First-principles data

- BiMgK (P4/nmm, #129): r2SCAN+rVV10 bulk modulus 24 GPa
- Ga2Ge2O7 (P-1, #2): r²SCAN bulk modulus 223 GPa
- AlBe2CuO4 (P-3m1, #164): r2SCAN+U bulk modulus 204 GPa
- Ba4Sr8Ca4LaAsS16 (I4/m): r2SCAN+rVV10 bulk modulus 54 GPa
- Na2GeS3 (P21/c): r2SCAN+rVV10 bulk modulus 23 GPa
- Rh2InGe2 (P-3m1): PBEsol bulk modulus 142 GPa
- Mg2Rb3ICl6 (I4/mmm, #139): r2SCAN+rVV10 bulk modulus 28 GPa
- PdCu8Sn3 (Cmcm): r²SCAN bulk modulus 126 GPa
- Al3Zr12Mg (Im-3m, #229): r²SCAN bulk modulus 97 GPa
- Ba2SrMoO6 (P21/c): r²SCAN bulk modulus 111 GPa
- V2O5·3H2O (P1, #1): r2SCAN+rVV10 bulk modulus 42 GPa
- Ni4CeSi (Cmmm, #65): r²SCAN bulk modulus 169 GPa
- TiLuO3 (R-3, #148): r²SCAN bulk modulus 185 GPa
- Ir24Y8B5 (Pm-3m, #221): r²SCAN bulk modulus 238 GPa
- HfScSb (P4/nmm, #129): r²SCAN bulk modulus 94 GPa
- Zn5O4S (Cmc21, #36): r²SCAN bulk modulus 129 GPa
- FeNi19O20 (C2/m, #12): r2SCAN+U bulk modulus 211 GPa
- Sc4Cs2O7 (P21/c, #14): r2SCAN+rVV10 bulk modulus 90 GPa
- CrInO3 (R-3, #148): r²SCAN bulk modulus 201 GPa
- Al4Ga3SbAs4P2 (Imm2, #44): r²SCAN bulk modulus 75 GPa
- GdHf6NbO16 (P1): r²SCAN bulk modulus 174 GPa
- SrLiSb (P63/mmc, #194): r²SCAN bulk modulus 35 GPa
- SnTaGd2C2 (P63/mmc, #194): r²SCAN bulk modulus 124 GPa
- GdKO2 (R-3m, #166): r2SCAN+rVV10 bulk modulus 88 GPa
- Bi7Cu11Sb5S23 (Pm): r²SCAN bulk modulus 47 GPa
- NiFeTiZrSb2 (R3m, #160): r2SCAN+rVV10 bulk modulus 143 GPa
- MgBi2La4O4 (I4/mmm, #139): r²SCAN bulk modulus 78 GPa
- Hf3Zr3Mo4N6S8Br4F2 (R3): r²SCAN bulk modulus 34 GPa
- BaCN2 (R-3m): r2SCAN+rVV10 bulk modulus 66 GPa; vs expt.: BaCN2 (tetragonal, I4/mcm): bulk modulus = 69 GPa (powder, 300 K, high-pressure synchrotron X-ray diffraction in diamond anvil cell)
- GaZrSc3Si2Te (Cmcm, #63): r2SCAN+rVV10 bulk modulus 78 GPa
- AlRh2Re2Ti2Si2 (I4/mmm, #139): r²SCAN bulk modulus 232 GPa
- SnIn2ZnN4 (Pmn21, #31): r²SCAN bulk modulus 145 GPa